Computed values

PET-MAD-S 1.6 (machine-learned potential) predicts that δ-WN (pressurized to 16 GPa) (remark: without LO-TO splitting) has an ω_max(Γ) of 483 cm-1.
optB88-vdW predicts that PtGe3S2Se2 (Imm2) (remark: without LO-TO splitting) has an ω_max(Γ) of 226 cm-1.
PBE+D3(BJ) predicts that monoclinic InSe (remark: without LO-TO splitting) has an ω_max(Γ) of 212 cm-1. Measurements on InSe (γ (3R), R3m) find a highest zone-centre phonon of 225 cm⁻¹ (single crystal, A1 nonpolar mode, Raman scattering).
GGA-PBEsol gives LaScO3 (R-3c) (cell parameters taken from LaAlO3) (remark: without LO-TO splitting) an ω_max(Γ) of 921 cm-1.
LDA predicts that rock-salt ZnO (Fm-3m) (+1% biaxial strain in the (001) plane, other dimensions held) (remark: without LO-TO splitting) has an ω_max(Γ) of 249 cm-1. When ZnO (P63mc) is measured, the highest zone-centre phonon is 552 cm⁻¹ (the silent B1 mode, at 10 K, by inelastic neutron scattering, on a single crystal).
GGA-PBEsol gives LiLaHfTiO6 (F-43m) (remark: without LO-TO splitting) an ω_max(Γ) of 897 cm-1.
PET-OMat-S+D3(BJ) (machine-learned potential) gives ordered AlP0.5As0.5 (R3m) (remark: without LO-TO splitting) an ω_max(Γ) of 425 cm-1.
GGA-PBE predicts that ordered ZnSe0.5Te0.5 (R3m) (biaxial ε∥ = -1%, (0001) plane) (remark: without LO-TO splitting) has an ω_max(Γ) of 201 cm-1.
PBE+D3(BJ) predicts that Se (P3121) (+2% biaxial strain in the (0001) plane, other dimensions held) (remark: without LO-TO splitting) has an ω_max(Γ) of 204 cm-1. In experiments on unstrained Se (P3221), the highest zone-centre phonon is 237 cm⁻¹ (Raman-active A1 mode).
GGA-PBE predicts that antiferrodistortive SrTiO3 (biaxial ε∥ = -2.4%, (001) plane) (remark: without LO-TO splitting) has an ω_max(Γ) of 816 cm-1. In experiments on unstrained SrTiO3 (cubic perovskite, Pm-3m), the highest zone-centre phonon is 546 cm⁻¹ (earlier experimental reports).
PET-MAD-S 1.6 (machine-learned potential) predicts that ordered Si0.5Ge0.5 (Pmna) (biaxial ε∥ = -3%, (001) plane) (remark: without LO-TO splitting) has an ω_max(Γ) of 512 cm-1. As measured, Si0.5Ge0.5 (diamond-type random alloy, Fd-3m) has a highest zone-centre phonon of 490 cm⁻¹ (film, 300 K, Raman scattering).
PET-MAD-S 1.6 (machine-learned potential) predicts that SrCd2As2 (P-3m1) (biaxial ε∥ = -2.4%, (0001) plane) (remark: without LO-TO splitting) has an ω_max(Γ) of 174 cm-1.
PBE+D3(BJ) predicts that WCrS2Se2 (P3m1) (remark: without LO-TO splitting) has an ω_max(Γ) of 457 cm-1.
PET-OMAD-S (machine-learned potential) predicts that Zr2WVN4 (Cm) (remark: without LO-TO splitting) has an ω_max(Γ) of 608 cm-1.
SevenNet-0 (machine-learned potential) predicts that CaRuO3 (Cmcm) (remark: without LO-TO splitting) has an ω_max(Γ) of 527 cm-1.
MACE-MPA-0+D3(BJ) (machine-learned potential) predicts that GaB5N4P2 (Amm2) (remark: doubtful: it relaxed to a cell whose proportions differ from the given one's by over 8%; without LO-TO splitting) has an ω_max(Γ) of 1220 cm-1.
GGA-PBE gives HgSnCO (R3m) (+5.4% shear, axes [1-100] and [0001]) (remark: without LO-TO splitting) an ω_max(Γ) of 575 cm-1.
GGA-PBE gives TiSnS4 (Imma) (remark: without LO-TO splitting) an ω_max(Γ) of 344 cm-1.
Stillinger-Weber (force field) gives a two-dimensional (2D) nanosheet of WS2 (remark: without LO-TO splitting) an ω_max(Γ) of 486 cm-1.
optB86b-vdW predicts that rutile (TiO2) (remark: without LO-TO splitting) has an ω_max(Γ) of 793 cm-1. As measured, it has a highest zone-centre phonon of 826 cm⁻¹ (rutile, Raman).
PET-MAD-S 1.6 (machine-learned potential) gives TaWMoN3 (R3) (remark: without LO-TO splitting) an ω_max(Γ) of 504 cm-1.
MEAM (force field) gives Fe3Ni5 (Pmm2) (remark: without LO-TO splitting) an ω_max(Γ) of 299 cm-1.
RPBE gives zinc-blende Sn0.5Ge0.5 (remark: without LO-TO splitting) an ω_max(Γ) of 212 cm-1.
SevenNet-0 (machine-learned potential) predicts that Bi2ScAlO6 (P-6m2) (remark: without LO-TO splitting) has an ω_max(Γ) of 754 cm-1.